DFT results

DFT (PBE) predicts that the (010) surface of Y2Al2GeSi [Amm2] (4.0 Å film) (remark: doubtful) has a density of states within about 0.2 eV of the Fermi level of 0.468 states/eV per atom.
DFT (PBEsol) gives the (010) surface of monoclinic Al$_5$InN$_6$ [C2/m] (4.4 Å slab) a calculated band gap of 0.00 eV.
DFT (PBEsol) gives germanium replacing indium in rhombohedral ordered In$_{0.5}$Al$_{0.5}$As [R3m] (-1.2% biaxial strain in the (0001) plane (cubic {111}), 1 in 7 substituted) (remark: doubtful: it includes the strain energy of another functional's geometry) a substitution energy of 0.99 eV.
DFT-LDA gives a neutral germanium-on-zirconium antisite defect in tetragonal zirconium germanate [I4$_1$/a] (24-atom supercell, elemental reference states) (remark: doubtful: it includes the strain energy of another functional's geometry) a formation energy of 8.40 eV.
DFT (PBEsol) gives trigonal Si$_6$SnGe$_5$ [P31m] a density of 4.078 g/cm³, a mean distance to the nearest neighbour of 2.411 Å, a lattice constant a of 6.845 Å, a lattice constant c of 6.526 Å, a mean distance from Sn to its 4 nearest neighbours of 2.565 Å and a mean distance from Ge to its 4 nearest neighbours of 2.404 Å.
DFT-LDA predicts that trigonal Ca$_2$Zn$_2$S$_3$Se [P3m1] has a calculated smallest direct gap of 1.394 eV.
DFT (PBE) predicts that trigonal Ba$_2$SrTi$_3$O$_9$ [P3m1] has a lattice constant a of 5.693 Å and a lattice constant c of 7.013 Å.
r2SCAN+rVV10 gives the (0001) surface of rhombohedral ScInO$_3$ [R-3] (9.5 Å slab) a surface energy of 1.56 J/m².
PBE+D3(BJ) gives the (11-20) surface of rhombohedral lithium aluminum disulfide [R3m] (7.6 Å slab) an electron affinity of 3.67 eV.
PBE+D3(BJ) predicts that Sn3ZnO4 [Pmm2] has a bulk modulus of 31 GPa.
SevenNet-l3i5 (machine-learned potential) gives rhombohedral ordered Hf$_{0.8}$Ti$_{0.2}$C [R-3m] a bulk modulus of 242 GPa.
DFT (PBE) predicts that the (100) surface of tetragonal SrCdSi$_3$ [I4mm] (9.3 Å slab) has a surface energy of 0.50 J/m².
DFT (PBEsol) gives the (010) surface of MnP-type platinum monogermanide [Pnma] (9.2 Å slab) a density of states within about 0.2 eV of the Fermi level of 0.452 states/eV per atom.
DFT (PBE) predicts that orthorhombic NaAu$_2$CdGe$_2$ [Imm2] has a bulk modulus of 48 GPa.
DFT (PBEsol) predicts that the (100) surface of T′-lanthanum cuprate (4.0 Å slab) has a work function of 4.49 eV.
rev-vdW-DF2 gives Sb4S3Te3 [Cm] (remark: doubtful: the gap is so narrow that the bands may be inverted) a hole mass (harmonic mean over directions) of 0.151 m_e.
DFT (PBEsol) predicts that monoclinic RuNiSi$_2$ [P2$_1$] has a shortest distance between two atoms of 2.356 Å.
LAK gives oxygen replacing nitrogen (next to 3 Si) in hexagonal ordered Ge$_{1.5}$Si$_{1.5}$N$_4$ [P-6] (1/16 substitution) (remark: doubtful: it includes the strain energy of another functional's geometry) a substitution energy of 0.89 eV.
Experiment gives GeS (Pnma) a band gap of 1.6 eV (nanostructure, 60 layers, absorption edge). HSE06 hybrid DFT gives a sheet of orthorhombic GeS [Pnma] (1 layer) a calculated band gap of 2.45 eV.
MACE-MPA-0 (machine-learned potential) predicts that the (100) surface of orthorhombic ordered Sn$_{0.5}$Si$_{0.5}$O$_2$ [Pmn2$_1$] (4.5 Å slab) has a surface energy of 1.27 J/m².
DFT-LDA gives a sheet of As [Cmce] (2 layers) an ionization energy of 4.66 eV.
PET-MAD-S 1.6 (machine-learned potential) predicts that orthorhombic NbMo$_5$ [Cmmm] has a volume of 16.1 Å³ per atom.
DFT (PBEsol) predicts that a sheet of GeSb2SeTe3 has a lattice constant a of 4.127 Å and a height between the outermost atoms of 10.85 Å.
HSEsol predicts that monoclinic CaCoSi$_2$O$_6$ [C2/c] has a magnetic moment of 0.30 μB per atom.